First-principles data

RbCo2O3 [Cc] by r2SCAN+U => volume 14 Å³ per atom
Pd2InBi [P4/mmm] by DFT-r2SCAN => shear modulus 24 GPa, Young's modulus 68 GPa
CoLi2F4 [Cmmm] by DFT-PBE => magnetic moment 0.0 μB per atom
epsilon-ferric oxyhydroxide [Pmn2_1] by DFT-r2SCAN => formation energy -1.4 eV per atom; vs experimental value: FeO(OH) (goethite (α), Pnma): formation enthalpy = -1.449 eV/atom (298 K)
BaRhSF [P4/nmm], no spin by DFT-PBE => volume 20 Å³ per atom
HfMnCsSbTe2 [Cmcm] by DFT-HSE06 => theoretical band gap 0.3 eV
SbSiTe3 [R-3] by r2SCAN+rVV10 => exfoliation energy 16.9 meV/Å²
SeO2 [Cmce] by r2SCAN+rVV10 => shear modulus 11 GPa, Young's modulus 28 GPa
NbNa3S4 [P-43m] by DFT-r2SCAN => formation energy -1.3 eV per atom
MnB4 (manganese tetraboride) [P2_1/c] by DFT-PBE => volume 7 Å³ per atom; vs experimental value: MnB4 (C2/m): volume = 7.33 Å³/atom (diffraction)
Co3MnLu2 [R-3m] by DFT-r2SCAN => volume 15 Å³ per atom
NiAs-type titanium arsenide by r2SCAN+rVV10 => density 5.84 g/cm³, energy above competing phases 10 meV/atom, cohesive energy 5.06 eV/atom, states at Fermi level 0.79 per eV per atom